First-principles data

With DFT-r2SCAN, we obtain for Co2CrGa Heusler alloy a net magnetization of 0.79 T and a degree of spin polarisation at the Fermi energy of 66 %. In experiments on Co2CrGa (Fm-3m), the saturation moment per atom is 0.7525 μB.

With r²SCAN+U, we obtain for FeSnRuO6 (P42nm) a net magnetization of 0.23 T and a degree of spin polarisation at the Fermi energy of -27 %.